Computed values

Calculations on a neutral O monovacancy (next to 2 Zr) in HfZrO4 (P-4m2) (48-atom cell) with WC yield a calculated maximum gap around the Fermi energy of 2.647 eV and a calculated HOMO-LUMO gap of 1.080 eV. Calculations on the InGaNAs(11-20) surface (R3m) (7.4 Å film) with PBE yield an IP of 4.59 eV. With PBE, we obtain for the (100) surface of GaAlAs2 (Pmn21) (8.1 Å film) an E_surf of 0.63 J m-2. With LDA, we obtain for InAlSb2 (P-4m2) a calculated maximum gap around the Fermi energy of 0.356 eV and a calculated HOMO-LUMO gap of 0.356 eV. Calculations on InAlPAs (R3m) with revPBE yield a calculated energy band gap of 1.13 eV. Calculations on the hexagonal Lu2O3(0001) surface (5.8 Å film) with PBE+D3(BJ) yield a calculated energy band gap of 3.40 eV. In experiments on bulk Lu2O3 (Ia-3), the band gap is 5.5 eV (optical edge). With r2SCAN, we obtain for O substituting for N in Nb2Cr2CN (P4mm) (1 in 4) a D(E) averaged from about 0.4 eV below to about 0.4 eV above EF of 0.416 states/eV per atom. Calculations on AlIn3As4 (P-43m) with PET-MAD-S 1.6 (machine-learned potential) yield a vt (polycrystal) of 2.336 km/s and a Debye temperature ΘD from the average sound velocity of 259.0 K. Calculations on MgPbSSe (R3m) with LDA yield an average electron effective mass of 0.26 m₀. With PET-OMat-S (machine-learned potential), we obtain for K4I2BrCl (I4/mmm) (remark: doubtful: the cell and its end members may not have kept one structure) an excess enthalpy over a mechanical mixture of Im-3m K4Br3Cl and Im-3m K4I3Cl of 8.930 meV atom⁻¹. Calculations on Sc2Pd3Al3 (P-4m2) with PBEsol yield a D(E) averaged from about 0.4 eV below to about 0.4 eV above EF of 0.689 states/eV per atom. Calculations on a neutral Se monovacancy (next to 3 Cd and 1 Zn) in CdZnSe2 (R3m) (under +2% of biaxial strain in the (0001) plane ({111} on the underlying cubic axes), 28-atom cell, from the pure elements) with PBEsol yield a defect formation energy of 2.33 eV. Calculations on the (100) surface of FeMoSi2 (P21) (9.3 Å film) with r2SCAN+rVV10 yield a D(E) averaged from about 0.2 eV below to about 0.2 eV above EF of 0.561 states/eV per atom, a spin polarization near EF of -9.56 % and a largest on-site spin moment of 2.220 Bohr magnetons. With HSE06@PBE, we obtain for the zinc blende SiGe(110) surface (3.9 Å film, hydrogen-capped) an E_vac − E_CBM of 2.49 eV. Calculations on a sheet of Sb4Se3Te3 (Cm) (1 layer) with r2SCAN+rVV10 yield a calculated energy band gap of 0.98 eV. In experiments on bulk Sb2Se1.5Te1.5 (alloy), the optical gap is 0.09 eV (optical properties). Calculations on the Cd5S4Se(100) surface (Imm2) (6.2 Å film) with PBEsol yield a calculated lowest direct bandgap of 1.679 eV. Calculations on the monoclinic NaOH(010) surface (8.4 Å film) with HSE06@PBE yield an IP of 5.64 eV. With PBE, we obtain for the TiGeO4(010) surface (Cmmm) (16.3 Å film) an E_surf of 0.83 J m-2. With PBE, we obtain for a neutral Zn vacancy in MgZnSn2O6 (R3) (40-atom cell, from the pure elements) (remark: doubtful: it includes the strain energy of another functional's geometry) a defect formation energy of 6.55 eV. With PBEsol, we obtain for Ge3Sb2SeS2Te3 (Cm) an E_f of -0.12 eV per atom. With r2SCAN+D3(BJ), we obtain for a neutral Sn-on-Cd antisite in CdB4Sn (Pmmm) (24-atom cell) a D(E) averaged from about 0.4 eV below to about 0.4 eV above EF of 0.259 states/eV per atom. With rev-vdW-DF2, we obtain for the FeNiB2(010) surface (P21/m) (9.1 Å film) (remark: doubtful: it includes the strain energy of another functional's geometry) an E_surf of 3.27 J m-2. Calculations on the FeCo4(100) surface (C2/m) (10.7 Å film) with PBE yield a D(E) averaged from about 0.2 eV below to about 0.2 eV above EF of 0.965 states/eV per atom, a spin polarization near EF of -67.48 % and a largest on-site spin moment of 2.701 Bohr magnetons. Calculations on K4I3Cl (Pm-3m) with PBE+SOC yield a maximum zone-centre vibrational frequency of the computational cell of 122.3 cm^-1.